DFT results

crystal; symmetry; case; method; calculated E_gap [eV]; observed
Cu₇Ag₂; #162; sheared by +4.5% between the [0001] and [11̄00] axes; WC; 0.00; -
MgAg₂GeSe₄; #42; -; DFT-HSE06; 1.23; -
LuZr₈; #191; -; v2-sregTM; 0.00; -
SrNiPdSi; #186; -; DFT-HSE06; 0.00; -
Sc₃Pd₂Al₃Ga; #174; -; DFT-r2SCAN; 0.00; -
C₃HClO₃; #14; -; optB88-vdW; 4.41; -
Hf2ZrSn2Se10; P-3m1; -; HSEsol; 0.97; -
La₃CuSnSe₇; #173; +2% biaxial (0001) strain at constant perpendicular cell length; DFT-HSE06; 2.35; -
LaZn4; Cmcm; +5.4% shear strain between [001] and [100]; SCAN+rVV10; 0.00; -
Mg₃Hg₃Se₄Te₂; #156; P = 3 GPa; r2SCAN0; 1.31; -
Hf₂ZrCo; #36; -; DFT-HSE06; 0.00; -
Be₈HfTa₃; #69; -; HISS; 0.00; -
In3GaSe4; R3m; -1% biaxial strain in the (0001) plane; r2SCAN+D3(BJ); 0.98; -
half-Heusler ZrPdPb; -; -; GW (G0W0 from LDA); 0.55; -
Ti₂SiN; #166; constrained to the Ti₂GeN lattice; r2SCAN+SOC; 0.00; -
NiCuAl₂; #123; biaxial ε_∥ = +1%, (001) plane; LAK; 0.00; -
SrPd₅Ga₂; #71; -; r2SCAN+D3(BJ); 0.00; -
Ag₈CuSn₃; #156; P = 1 GPa; DFT (LDA); 0.00; -
Sn₅C₄O; #71; -; DFT-HSE06; 0.00; -
La₂TiN₂S₂; #139; -; DFT (LDA); 0.29; -
Mn4Co3Fe; P4/mmm; -; DFT (LDA); 0.00; -
Fe₂Te; #12; -; DFT-HSE06; 0.00; -
LaNiRhSn₂; #129; biaxial ε_∥ = -4.5%, (001) plane; DFT-r2SCAN; 0.00; -
BiSbO₂Se; #65; biaxial ε_∥ = -0.75%, (001) plane; DFT-HSE06; 0.47; -
hexagonal LiO; #194; -; CAM-B3LYP; 8.04; optical gap 3.0 eV (powder, 295 K, UV/Vis diffuse reflectance)
HfZr₂S₆; #162; constrained to the HfTi₂S₆ lattice; GW (G0W0 from r2SCAN); 1.19; -
MnRhCoGe; #216; under uniaxial strain of -1% in the [111] direction; DFT-PBEsol; 0.00; -
PbCdSeTe; P-4m2; on the lattice of HgCdSeTe; M06-SX; 0.83; -
ZrGe₂; #191; -; DFT (LDA); 0.00; ZrGe2 (oC12 (ZrSi2), Cmcm): band gap 0 eV (a metal, no gap)
La₂TaNbO₈; #5; +1.6% biaxial (100) strain at constant perpendicular cell length; DFT-HSE06; 5.47; -
TiPtNi₂Ge₂; #99; -; HISS; 0.00; -
Mg₂AlNbO₆; #225; -; DFT-HSE06; 3.16; -